Task: estimate the PBE+SOC result for CdZnSe2 (space group P3m1, no. 156) (-2% uniaxial deformation along [1-100]).
Answer: calculated VBM–CBM gap 0.80 eV
In the lab, unstrained CdZnSe2 (alloy, F-43m) shows a band gap of 2.1 eV (experimental value quoted from Adachi's 2009 compilation).

Task: estimate the SevenNet-l3i5 (machine-learned potential) result for Ag2CuAl (space group Pmm2).
Answer: Voigt–Reuss–Hill shear modulus 20.39 GPa and polycrystalline Young's modulus (Hill) 57.36 GPa

Task: estimate the PBE+D3(BJ) result for Cd2SSe (space group P3m1, no. 156) (remark: without LO-TO splitting).
Answer: highest-frequency Γ mode without LO–TO splitting 262 cm-1

Q: What does DFT-PBEsol give for a nanosheet of WMoS4 (uniaxial ΔL/L_0 = +1.5% along the in-plane direction orthogonal to a shortest lattice vector)?
A: The CBM depth below vacuum is 4.09 eV.

Q: What does DFT-HSE06 give for MoCr2Si6 (space group C222, no. 21)?
A: The calculated minimum direct band gap is 1.201 eV.

Task: estimate the DFT-PBEsol result for Ag5InSnSb (space group Pmm2, no. 25) (biaxial ε_∥ = +1.5%, (001) plane).
Answer: cell volume per atom 19.6 A^3/atom

Q: What does DFT-r2SCAN give for cubic BAs (space group F-43m)?
A: The cell volume per atom is 13.7 A^3/atom.
When it is measured, the volume is 13.63 Å³/atom (diffraction).

Task: estimate the DFT-PBE result for HfZrNb2O8 (space group P2/m, no. 10) (+0.8% uniaxial deformation along [001]).
Answer: unit-cell parameter a 6.156 Å, b lattice parameter 3.558 Å, c-axis length 6.243 Å, crystallographic density D_x 7.510 g cm⁻³, average nearest-neighbor distance 2.176 Å and min. Nb–1NN distance 2.165 Å

Task: estimate the DFT-PBE result for a sheet of Al2TeSe (on the lattice of Ga2TeSe) (remark: doubtful).
Answer: CBM depth below vacuum 3.64 eV

Q: What does optB88-vdW give for AgAuS (space group Cmcm, no. 63) (remark: doubtful: it relaxed to a cell whose proportions differ from the given one's by over 8%)?
A: The formation energy per atom is -0.02 eV/atom.

Task: estimate the DFT-PBEsol result for Pb2ScNbO6 (space group Amm2, no. 38) (+1.5% uniaxial deformation along [100]).
Answer: direction-averaged hole mass m_h (harmonic mean) 0.588 mₑ, strain energy 1.542 meV/atom and σ (uniaxial, tension positive) 2.572 GPa

Task: estimate the DFT-PBE result for a nanosheet of BiInSe3 (remark: doubtful).
Answer: IP 6.11 eV